Computed values

Calculations on Pb2NbO2(SeO3)2Cl [P21] with r²SCANh yield a cell length a of 8.659 Å, a b of 5.418 Å, a c-axis lattice parameter of 10.787 Å and a unit cell parameter beta of 112.42 degrees.

Measurements on GeI2 (P-3m1) find a band gap of 2.59 eV (optical measurement). Calculations on CdI2-type GeI2 [P-3m1] (on the r2SCAN+rVV10 structure) with QSGW yield a calculated smallest direct gap of 3.16 eV.

Calculations on cubic Na3Si17 [Fd-3m, no. 227] with OFR2 yield an enthalpy of formation of 0.00 eV per atom.

Calculations on cubic Ce3Pd3Bi4 [I-43d, no. 220] with DFT-PBE yield a site-resolved spin magnetic moment of Ce of 0.39 Bohr magnetons.

Calculations on InNbO4 [P2/c] with r²SCANh yield an isotropic shear modulus of 70.9 GPa, an isotropic modulus of elasticity E of 189 GPa, a polycrystalline Poisson's ratio ν of 0.333, a c11 of 280 GPa, a c12 of 157 GPa and a c13 of 160 GPa.

In experiments on RbTi2(PO4)3 (R-3c), a = 8.29, c = 23.53 Å (295 K, diffraction). Calculations on NASICON-type RbTi2(PO4)3 with BEEF-vdW yield a cell length a of 8.417 Å and a c-axis lattice parameter of 23.908 Å.

Experiment gives WB2 (P63/mmc) a = 2.983, c = 13.879 Å (X-ray diffraction). Calculations on hP12-WB2 [P63/mmc] with vdW-DF3-opt2 yield a cell length a of 3.007 Å and a c-axis lattice parameter of 14.036 Å.

In experiments on CuCl (F-43m), the bulk modulus is 40 GPa (cubic ZnS type, mean cation polyhedral modulus, equals crystal's by symmetry). Calculations on nantokite (CuCl) with MS2 yield a bulk modulus B_0 of 54 GPa.

Calculations on orthorhombic Ba2BiInSe5 [Cmc2_1, no. 36] with r²SCAN, corrected for spin-orbit coupling yield an enthalpy of formation of -1.41 eV per atom.

When RbY(TeO3)2 (Pnma) is measured, a = 13.728, b = 6.041, c = 8.632 Å (298 K, diffraction, on the paper's own axes). Calculations on orthorhombic RbY(TeO3)2 [Pnma, no. 62] with PBE+D3 yield a cell length a of 13.630 Å, a b of 6.101 Å and a c-axis lattice parameter of 8.643 Å.

Experiment gives CrS (P63/mmc) a volume of 14.81 Å³/atom (diffraction). With BEEF-vdW, we obtain for monoclinic CrS [C2/c, no. 15] a volume of 16.2 Å^3/atom.

Measurements on Sr(NO3)2 (Pa-3) find an electronic permittivity of 2.46. Calculations on Sr(NO3)2 [Pa-3] with B3LYP yield an ion-clamped dielectric constant of 2.34.

Measurements on ZrCr2 (Fd-3m) find a volume of 15.65 Å³/atom (diffraction). With LAK, we obtain for cubic Laves phase ZrCr2 a volume of 18.2 Å^3/atom.

When Tl6SI4 (P4/mnc) is measured, the formation enthalpy is -595.1 kJ/mol, or -0.5607 eV/atom (298 K, EMF). With r²SCAN+rVV10, we obtain for tetragonal Tl6SI4 [P4/mnc, no. 128] an enthalpy of formation of -0.65 eV per atom.

When Bi2Te3 (R-3m) is measured, the shear modulus is 18 GPa (polycrystal, 300 K, resonant ultrasound), the Young's modulus is 32 GPa, the C11 is 68.47 GPa (single crystal, 300 K, sound velocity), the C12 is 21.77 GPa (single crystal, 300 K) and the C13 is 27.04 GPa (single crystal, 300 K, sound velocity). With r²SCAN0, we obtain for rhombohedral Bi2Te3 an isotropic shear modulus of 12.8 GPa, an isotropic modulus of elasticity E of 31.8 GPa, a polycrystalline Poisson's ratio ν of 0.243, a c11 of 66.3 GPa, a c12 of 17.9 GPa and a c13 of 9.9 GPa.

Calculations on orthorhombic CuSe3Br [Pmna, no. 53] with SCAN yield a c33 of 51.3 GPa, a c44 of 14.9 GPa and a c66 of 5.4 GPa.